{"compound": "indium sulphide", "space_group": "I41md", "method": "LDA", "mean atomic volume [Å³/atom]": 28, "measured": "In2S3 (R-3c): volume 21.83 Å³/atom (diffraction)"}
{"compound": "intermetallic V5Cr", "space_group": "P4/mmm", "method": "PBEsol", "mean atomic volume [Å³/atom]": 13}
{"compound": "Hf2NbIrO8", "space_group": "Cmm2", "method": "r2SCAN", "mean atomic volume [Å³/atom]": 12}
{"compound": "intermetallic Ti2NiPd", "space_group": "P4mm", "method": "LDA", "mean atomic volume [Å³/atom]": 14}
{"compound": "BeZn4Se5", "space_group": "R3m", "method": "r²SCAN+D3(BJ)-ATM", "mean atomic volume [Å³/atom]": 21}
{"compound": "intermetallic AuPd2In3", "space_group": "P4/mmm", "method": "r2SCAN", "mean atomic volume [Å³/atom]": 18}
{"compound": "Zn3Cd3SeTe5", "space_group": "P3m1", "system": "at p = 1.5 GPa", "method": "PBEsol", "mean atomic volume [Å³/atom]": 29}
{"compound": "InGaAl4P2Sb4", "space_group": "Cm", "method": "r2SCAN", "mean atomic volume [Å³/atom]": 27}
{"compound": "intermetallic Sr2IrCu", "space_group": "R3m", "method": "optB88-vdW", "mean atomic volume [Å³/atom]": 30}
{"compound": "scandium copper silicide Sc3Cu4Si2", "space_group": "P-62m", "method": "LDA", "mean atomic volume [Å³/atom]": 15}
{"compound": "cesium rubidium magnesium hydride Cs2RbMg3H9", "space_group": "R-3m", "method": "vdW-DF2", "mean atomic volume [Å³/atom]": 17}
{"compound": "intermetallic ZrIrAl", "space_group": "P63/mmc", "method": "PET-OMat-S (machine-learned potential)", "mean atomic volume [Å³/atom]": 18}
{"compound": "intermetallic HfTi3Sn8", "space_group": "P422", "method": "PBEsol", "mean atomic volume [Å³/atom]": 22}
{"compound": "ZrTaS4", "space_group": "Cm", "method": "HSE06+D3(BJ)", "mean atomic volume [Å³/atom]": 20}
{"compound": "SnCdCuAgSe3S", "space_group": "P1", "method": "r2SCAN", "mean atomic volume [Å³/atom]": 25}
{"compound": "intermetallic Sc2MoAlGa2", "space_group": "C2/m", "method": "PET-OMAD-S (machine-learned potential)", "mean atomic volume [Å³/atom]": 17}
{"compound": "SO2", "space_group": "Aea2", "method": "HSE06+D3(BJ)", "mean atomic volume [Å³/atom]": 18, "measured": "volume 18.45 Å³/atom (143 K, diffraction)"}
{"compound": "copper(I) arsenide", "space_group": "Pm-3m", "method": "HSE06", "mean atomic volume [Å³/atom]": 24, "measured": "Cu3As (P-3c1): volume 13.48 Å³/atom (diffraction)"}
{"compound": "In6SbPTe4", "space_group": "C2/m", "method": "SevenNet-l3i5 (machine-learned potential)", "mean atomic volume [Å³/atom]": 29}
{"compound": "intermetallic MgCeSn", "space_group": "I4/mmm", "system": "+3% isotropic strain within the (100) plane", "method": "HSE06", "mean atomic volume [Å³/atom]": 29}
{"compound": "intermetallic CaScZn4", "space_group": "Pmmm", "method": "r2SCAN", "mean atomic volume [Å³/atom]": 19}
{"compound": "zinc telluride", "space_group": "P6422", "system": "[0001] axis strained uniaxially by +1.5%", "method": "HSE06", "mean atomic volume [Å³/atom]": 26, "measured": "unstrained ZnTe (F-43m): volume 28.22 Å³/atom (diffraction)"}
{"compound": "nickel tin lead oxide Ni2SnPbO6", "space_group": "R3", "method": "HSE06", "mean atomic volume [Å³/atom]": 11}
{"compound": "27R-carborundum", "system": "+0.8% isotropic strain within the (0001) plane", "method": "GFN1-xTB (tight binding)", "mean atomic volume [Å³/atom]": 11, "measured": "unstrained SiC (27-layer polytype, R3m): volume 10.34 Å³/atom (diffraction)"}